Ag4Sn [I4/m, #87]
functional: HISS
V/N: 18.7 Å³/atom

Ag2HgBr4 (silver tetrabromomercurate(II)) [I-4, #82]
functional: SCAN+rVV10
V/N: 30.0 Å³/atom

Li3Si [Immm]
functional: r2SCAN
V/N: 14.4 Å³/atom

Rh2AgSi [P4/mmm, #123]
functional: MACE-MPA-0 (machine-learned potential)
V/N: 14.5 Å³/atom

Hf6Re2WPt3 [Cmmm, #65]
functional: HSEsol
V/N: 17.5 Å³/atom

Y8FeGa2 [C2/m, #12]
functional: r2SCAN
V/N: 26.3 Å³/atom

CaCoNi2Ga4 [R-3m, #166]
functional: MACE-MPA-0 (machine-learned potential)
V/N: 15.9 Å³/atom

YLuSc2Ta4O16 [C2, #5]
functional: PBEsol
V/N: 11.4 Å³/atom

CdCoO2 [P4/mmm, #123]
functional: PET-OMat-S (machine-learned potential)
V/N: 12.0 Å³/atom

CaLa2AgAu5 [Amm2, #38]
functional: HSE06
V/N: 24.3 Å³/atom

CoNiSnSb [Pmma, #51]
functional: PBEsol
V/N: 16.5 Å³/atom

GaSe (gallium monoselenide) [Cm, #8]
functional: LDA
V/N: 23.4 Å³/atom
lab value: GaSe (P63/mmc): volume 24.24 Å³/atom (diffraction)

ordered Sn0.5Si0.25Ge0.25 [P63mc, #186]
functional: MACE-MPA-0 (machine-learned potential)
V/N: 28.0 Å³/atom

Mo2RuNi [I4/mmm, #139]
functional: PET-OMat-S (machine-learned potential)
V/N: 14.0 Å³/atom

Ti2NbZn3 [P4/mmm, #123]
functional: r2SCAN+D3(BJ)
V/N: 15.1 Å³/atom

TbB6 [Pm-3m]
functional: PBEsol
V/N: 9.7 Å³/atom

CaLaPd2As2 [P-3m1, #164]
functional: r2SCAN
V/N: 21.9 Å³/atom

RhAgAuZn3 [I4/mmm, #139]
functional: HSE06
V/N: 15.1 Å³/atom

Nb6Mo5Rh [Immm]
functional: r2SCAN
V/N: 16.5 Å³/atom

Zr3VN [C2/m, #12]
functional: r2SCAN
V/N: 17.8 Å³/atom

RuBiO4 [Cmcm]
functional: PBEsol
remark: doubtful
V/N: 12.9 Å³/atom

ordered Hf1.5Ti2.5Zn [Amm2, #38]
functional: PBEsol
remark: doubtful: it relaxed to a cell whose proportions differ from the given one's by over 8%
V/N: 17.4 Å³/atom

La4SiGeBr4 [P2/m]
functional: r2SCAN+D3(BJ)
V/N: 33.4 Å³/atom

HfPd5In4 [P4/mmm]
functional: PBEsol
V/N: 17.4 Å³/atom

Ca2ZnNBi [P4/mmm, #123]
functional: PET-OMAD-S (machine-learned potential)
V/N: 19.9 Å³/atom

Ga4Al2AsSb5 [C2]
functional: MACE-MPA-0 (machine-learned potential)
V/N: 28.7 Å³/atom

Sc2Co2Si [Immm, #71]
functional: MACE-MPA-0 (machine-learned potential)
V/N: 15.1 Å³/atom

CaPdIn6 [P4/mmm, #123]
functional: PET-OMat-S (machine-learned potential)
V/N: 26.4 Å³/atom

TaFe [Pm-3m]
functional: LDA
V/N: 13.5 Å³/atom

WTa5Nb [Cm, #8]
functional: PET-MAD-S 1.6 (machine-learned potential)
V/N: 17.8 Å³/atom

Si2Ge [P43212, #96]
functional: GFN1-xTB (tight binding)
V/N: 21.0 Å³/atom

SnSi4C3Ge2 [Imm2, #44]
functional: r2SCAN+rVV10
V/N: 16.0 Å³/atom